First-principles data

| crystal | symmetry | case | observed | method | result |
|---|---|---|---|---|---|
| Ca2Pd6Ge | C2/m | - | - | r2SCAN meta-GGA | L* 79; CIE 1976 a* coordinate 1; CIELAB b* (+ yellow, − blue) 3; C*ab 3 |
| Y2Cr4Al3C3 | C2/c | - | - | r2SCAN meta-GGA | mean atoms-in-molecules (AIM) basin volume for Y 14.0 Å3; mean atoms-in-molecules (AIM) basin volume for Cr 11.4 Å3; mean atoms-in-molecules (AIM) basin volume for Al 18.9 Å3; mean atoms-in-molecules (AIM) basin volume for C 11.8 Å3 |
| double perovskite Ca2InOsO6 | - | - | - | r2SCAN meta-GGA | size of the spin moment per osmium atom with spin-orbit interaction included 1.33 Bohr magnetons |
| K5AuO2Br2 | Pbam | - | - | r2SCAN+rVV10 shifted to the HSE06 gap | optical absorption edge at 1 μm⁻¹ (direct transitions only) 3.92 eV; calculated energy difference ΔE (absorption onset minus band gap) 0.49 eV; optical absorption edge at 10 μm⁻¹ (direct transitions only) 4.74 eV; 589 nm absorption coefficient due to k-conserving transitions 0.00 per μm; ideal solar cell efficiency for a 0.5 μm thick absorber with direct absorption only 0.3 % |
| Mn2CuAl | P4mm | - | - | r2SCAN meta-GGA | copper electric field gradient (Vzz) -1.37 ×10²¹ V/m²; EFG asymmetry (Cu) 0.00; abs(CQ) for Cu 7.30 MHz; highest ν_NQR(Cu) 3.65 MHz; aluminum electric field gradient (Vzz) -0.69 ×10²¹ V/m²; EFG asymmetry (Al) 0.00 |
| La6Ir3Se | P2_1/m | 193Ir Mössbauer spectrum | - | r2SCAN meta-GGA | average Mössbauer isomer shift (IS) referenced to iridium metal 3.48 mm/s |
| Rb2LiMnBr6 | P-3m1 | - | - | r2SCAN+U+rVV10 | net magnetic moment μ 0.40 μB/atom |
| SrNiZn2 | Cmcm | - | - | r2SCAN meta-GGA | mean net atomic charge of Sr from Bader analysis 1.31 e; mean net atomic charge of Ni from Bader analysis -0.70 e; mean net atomic charge of Zn from Bader analysis -0.30 e |
| TlBiSe2 | R-3m | - | - | GW (G0W0 from r2SCAN) | calculated minimum direct energy gap 0.61 eV; quasiparticle renormalization factor Z at the VBM 0.76; Z(CBM) 0.77 |
| Y2Ir5GaB2 | P4/mbm | - | - | r2SCAN meta-GGA | B0 219 GPa |
| Y2Al | Cmcm | - | - | r2SCAN meta-GGA | average interband dielectric loss factor ε″ over the 800–2500 nm band 28 |
| β-SbO2 | C2/c | - | bulk modulus = 105 GPa (powder, 296 K, synchrotron XRD in a diamond anvil cell); SbO2 (cervantite, Pna21): density = 6.64 g/cm³ | r2SCAN meta-GGA | modulus of elasticity in shear 74.7 GPa; Young's modulus E 181 GPa; lateral contraction ratio ν 0.21; ρ 6.61 g/cc; inverse volume compressibility 95.2 GPa; A^U 1.1 |
| Li3BaSr2BiSb2 | Amm2 | - | - | r2SCAN+rVV10 | mean net atomic charge of Li from Bader analysis 0.87 e; mean net atomic charge of Ba from Bader analysis 1.22 e; mean net atomic charge of Sr from Bader analysis 1.37 e; mean net atomic charge of Bi from Bader analysis -2.28 e; mean net atomic charge of Sb from Bader analysis -2.14 e |
| SnGe2Te2Se | Cmc21 | - | - | r2SCAN+rVV10 | tellurium electric field gradient (Vzz) -5.29 ×10²¹ V/m²; EFG asymmetry (Te) 0.70; selenium electric field gradient (Vzz) -6.33 ×10²¹ V/m²; EFG asymmetry (Se) 0.86 |
| Ca2Y | Cmcm | - | - | r2SCAN meta-GGA | modulus of elasticity in shear 13.6 GPa; Young's modulus E 34.2 GPa; lateral contraction ratio ν 0.26; ρ 2.41 g/cc; inverse volume compressibility 23.6 GPa; A^U 0.41 |
| Sc2(TeO3)3 | Pnma | - | - | r2SCAN meta-GGA | scandium electric field gradient (Vzz) 2.05 ×10²¹ V/m²; EFG asymmetry (Sc) 0.58; abs(CQ) for Sc 10.9 MHz; highest ν_NQR(Sc) 2.26 MHz |
| SrIrGa | P4/nmm | - | - | r2SCAN meta-GGA | mean net atomic charge of Sr from Bader analysis 1.31 e; mean net atomic charge of Ir from Bader analysis -1.09 e; mean net atomic charge of Ga from Bader analysis -0.22 e |
| VCrMn | I4mm | - | - | r2SCAN meta-GGA | (ρλ)_max (worst transport axis) 43.4 ×10⁻¹⁶ Ω m² |
| Tl3AgPu2Se6 | C2/m | - | - | r2SCAN+rVV10 | ΔE to next VB (same spin) 0.00 eV |
| Y5Sn13 | Immm | - | - | r2SCAN meta-GGA | (ρλ)_max (worst transport axis) 70.5 ×10⁻¹⁶ Ω m² |
| CeMoO4Cl | P2_1/c | - | - | r2SCAN+U | hull distance 0.0 meV/atom; ρ 5.03 g/cc |
| KAg2SbS4 | I-42m | - | - | r2SCAN+rVV10 | K 3p orbital occupancy per atom 6.0; VBM-referenced center of mass of the occupied K 3p partial DOS -13.65 eV; Ag 4d orbital occupancy per atom 9.8; VBM-referenced center of mass of the occupied Ag 4d partial DOS -3.61 eV; Sb 5s orbital occupancy per atom 1.4; VBM-referenced center of mass of the occupied Sb 5s partial DOS -11.61 eV |
| ScCu2Zn | P6_3/mmc | - | - | r2SCAN meta-GGA | hyperbolic bandwidth 0.00 eV; average interband dielectric loss factor ε″ over the 800–2500 nm band 31 |
| C16H13BrOS | Cc | - | - | r2SCAN+rVV10 | hole mass along the b-axis 2.6 m_e; c-axis hole mass mh,c 8.3 m_e |
| AuBiAs2 | C2/m | - | - | r2SCAN meta-GGA | V/N 24.1 Å³/atom |
| RaEuTa2O7 | Immm | - | - | HSE06 hybrid DFT | calculated energy gap 0.44 eV |
| Sr3Zn2Al | Pnma | - | - | r2SCAN meta-GGA | mean atoms-in-molecules (AIM) basin volume for Sr 25.2 Å3; mean atoms-in-molecules (AIM) basin volume for Zn 44.4 Å3; mean atoms-in-molecules (AIM) basin volume for Al 32.0 Å3 |
| Ge3As2P | C2/m | - | - | r2SCAN+rVV10 | VBM-referenced center of mass of the occupied As 4p partial DOS -3.43 eV; P 3p orbital occupancy per atom 3.5; VBM-referenced center of mass of the occupied P 3p partial DOS -3.78 eV |
| CaP4O11 | P2_1/c | - | - | r2SCAN meta-GGA | P 3p orbital occupancy per atom 1.2; VBM-referenced center of mass of the occupied P 3p partial DOS -5.83 eV; O 2p orbital occupancy per atom 5.0; VBM-referenced center of mass of the occupied O 2p partial DOS -2.88 eV |
| CuNi2Ti3(PO4)6 | P1 | - | - | HSE06 hybrid DFT | calculated minimum direct energy gap 3.46 eV |
| Li2IrGa | F-43m | - | - | r2SCAN meta-GGA | first-neighbor distance r(Li–Ga) 2.57 Å; first-neighbor distance r(Li–Ir) 2.57 Å; minimum Li–Li interatomic distance 2.57 Å |
| CsPt2Te3 | R-3m | - | - | r2SCAN+rVV10 | enthalpy of formation -0.68 eV per atom |